compound	space group	system	theory	remark	result	experiment
YGaAlN3	P1	-	PET-OMAD-S (machine-learned potential)	-	heat of formation -1.22 eV per atom	-
SiC (silicon carbide)	Cm	[010] axis strained uniaxially by -0.8%	PBE	-	cell volume per atom 10.9 Å3/atom	unstrained SiC (24-layer polytype, R3m): volume = 10.37 Å³/atom (diffraction)
WAs2 (tungsten diarsenide)	C2/m	-	PET-OMat-S (machine-learned potential)	-	cell volume per atom 17.4 Å3/atom	-
V4CaCs2O12	P4/mmm	-	TPSS	-	cell volume per atom 18.2 Å3/atom	-
ordered In0.5Ga0.25Al0.25P	P-4m2	-	PBEsol	without LO-TO splitting	maximum zone-center phonon frequency (no LO-TO splitting) 423 cm^-1	-
NiCuSrAs2	I-4m2	+2.25% isotropic strain within the (110) plane	PBEsol	-	(110) out-of-plane strain -1.983 %	-
Al2PAs	F-43m	-	PBEsol	-	calculated Eg 1.29 eV	-
GeNbCSn	Pmm2	-	PET-OMat-S (machine-learned potential)	doubtful: it relaxed to a cell whose proportions differ from the given one's by over 8%; without LO-TO splitting	maximum zone-center phonon frequency (no LO-TO splitting) 582 cm^-1	-
ZrMoSe4	P-6m2	-	rev-vdW-DF2	-	mass per unit volume 6.138 g cm⁻³; avg. NN distance rNN 2.625 Å; a-axis length 3.489 Å; lattice parameter c 12.91 Å; mean bond length between the Zr site and its 6 nearest neighbours 2.668 Å	-
ordered Ga2P0.5Sb0.5Bi	I-42m	-	PBE+D3	without LO-TO splitting	maximum zone-center phonon frequency (no LO-TO splitting) 321 cm^-1	-
cubic rubidium hexafluoromanganate(IV)	-	-	r2SCAN	-	largest atomic spin magnetic moment 2.520 μB	-
In6P3As2Sb	P-4m2	-	PET-OMAD-S (machine-learned potential)	-	B0 55 GPa	-